MgTeO4 [No. 82], using the MgSeO4 cell parameters by HSEsol → computed band gap 5.07 eV
TlGaAl3As5 [Imm2] by LDA → hole mass (harmonic mean over directions) 0.119 m_e
BaRaCaSO6 [F-43m] by PBEsol → volume 13.0 Å³ per atom
PdAlTe4 [No. 12], (001) biaxial strain, ε = -1.6% by r2SCAN → longest distance from Te to its first shell of neighbours 2.781 Å
SrSi2 [No. 194] by r2SCAN → lattice constant a 3.977 Å, lattice constant c 10.18 Å, density 3.423 g/cm³, mean distance to the nearest neighbour 2.659 Å; vs experiment: SrSi2 (cubic, P4332): density = 3.35 g/cm³
CsRbLi3I5 [No. 8] by PBEsol → volume 36.2 Å³ per atom
Sr3CaS4 [No. 65] by LDA → formation energy -2.46 eV per atom
Ti6NbMoC4 [No. 160] by LDA → formation energy -0.61 eV per atom
YGaO2S [P4mm] by HSE06 → volume 15.4 Å³ per atom
Mo2PtRh [P4/mmm] by r2SCAN (remark: doubtful) → phonon-limited resistivity at 300 K 16.0 μΩ cm
RaMgPH [No. 156], (0001) biaxial strain, ε = -1% by r2SCAN → volume 22.7 Å³ per atom
SrCaSc2P2O2 [No. 6] by HSE06 → highest zone-centre vibration of the computed cell 600.0 cm⁻¹
Pd2AuZn3 [No. 123] by PBEsol → formation energy -0.45 eV per atom
WTiSe3Te [No. 156], (0001)-plane biaxial strain: -4.5%, cell clamped out of plane by r2SCAN+D3(BJ) (remark: without LO-TO splitting) → highest zone-center phonon 371 cm⁻¹
PbC2O4 [C2/c] by r2SCAN+rVV10 → mean distance from the Pb site to its 4 nearest neighbours 2.486 Å
Sr2AlVO6 [No. 225] by r2SCAN (remark: without LO-TO splitting) → highest zone-center phonon 812 cm⁻¹
Sr4Ir4AlSnSi2 [No. 107] by HSE06 → computed band gap 0.00 eV
half-Heusler NbIrGe by AM05+SOC → computed band gap 0.58 eV
Al3P2As [No. 115] by HSE06 → computed smallest direct gap 2.126 eV
Ba3NP [No. 194] by rev-vdW-DF2 → computed smallest direct gap 0.567 eV
Sr2CdPAs [No. 11] by MACE-MPA-0 (machine-learned potential) → volume 29.0 Å³ per atom
InSb [No. 63], (010) biaxial strain, ε = +3.6% by PBEsol → volume 28.4 Å³ per atom; vs experiment: unstrained InSb (F-43m): volume = 34.12 Å³/atom (diffraction)
Cd2Ga2S5 [No. 164], using the Mg2Ga2S5 cell parameters by DD-r2SCANH → computed band gap 2.16 eV
MgYSn2 [No. 139] by r2SCAN → density of states within about 0.2 eV of the Fermi level 0.424 states/eV per atom, mean Fermi velocity 6.825 10⁵ m/s, Drude plasma energy (mean over directions) 5.448 eV, Drude plasma energy (in the basal plane) 5.577 eV, Drude plasma energy (along c) 5.181 eV, resistivity times mean free path, ρλ (mean over directions) 13.36 10⁻¹⁶ Ω m²
SiO2 [No. 72], under 6 GPa pressure by LDA (remark: without LO-TO splitting) → highest zone-center phonon 1038 cm⁻¹; vs experiment: SiO2 (P42/mnm) at ambient pressure: highest zone-centre phonon = 966.2 cm⁻¹ (Raman)
CsGaTe2 [P42/m] by PBEsol → formation energy -0.65 eV per atom
ZrPtZn [No. 189] by r2SCAN → volume 17.4 Å³ per atom
In5PSb4 [No. 160], (0001) biaxial strain, ε = -1.5% by MACE-MPA-0 (machine-learned potential) → energy relative to the unstrained cell 4.390 meV/atom, mean in-plane stress, positive in tension -1.393 GPa
ZrGeO4 [I41/amd], -1% biaxial strain in the (001) plane by PBEsol (remark: without LO-TO splitting) → highest zone-center phonon 898 cm⁻¹; vs experiment: unstrained ZrGeO4 (I41/a): highest zone-centre phonon = 802 cm⁻¹ (powder, Raman spectroscopy)
Ca2PdAu [Fm-3m] by r2SCAN → volume 22.7 Å³ per atom
CaMgSe2 [No. 166] by PBEsol (remark: without LO-TO splitting) → highest zone-center phonon 286 cm⁻¹
Cs2RbInF6 [No. 148] by r2SCAN → static dielectric constant 8.4